Calculated properties

Within hybrid DFT (HSE06), Cu2O [Pn-3m] is found to have a theoretical band gap of 2.0 eV. As measured, Cu2O (Pn-3m) has a band gap of 2.17 eV (cuprite).

Within hybrid DFT (HSE06), Rb2Li3Br5 [C2/m] is found to have a theoretical band gap of 5.7 eV.

ZnIBr [Ima2, orthorhombic] was studied in hybrid DFT (HSE06), where its theoretical band gap equals 4.5 eV.

Within hybrid DFT (HSE06), Zr3Pd4As4 [Pm, monoclinic] is found to have a theoretical band gap of 0.0 eV.

Sr2RuRhSi2 [P-4m2] was studied in DFT (r2SCAN), where its theoretical band gap equals 0.0 eV.

Within GW (G0W0 from r²SCAN), CaTa4O11 [P6_322, hexagonal] is found to have a theoretical band gap of 5.5 eV. When it is measured, the band gap is 4.5 eV (optical transmission).

AgAlS2 [P3m1, trigonal] was studied in GW (G0W0 from r²SCAN), where its theoretical band gap equals 3.1 eV. As measured, AgAlS2 (chalcopyrite, I-42d) has a band gap of 3.13 eV.

Within hybrid DFT (HSE06), RbNp2SbS8 [Cm, monoclinic] is found to have a theoretical band gap of 1.9 eV.